Simulation summary

## rhombohedral GdNiO3 (#167)
r²SCAN+U results
net magnetization: 1.6 μB per atom
expt.: GdNiO3 (Pnma): saturation moment per atom 1.5 μB (powder, in a saturating field, 2 K, magnetization to 14 T)

## monoclinic Co2NiPt8 (#12)
r2SCAN results
net magnetization: 0.7 μB per atom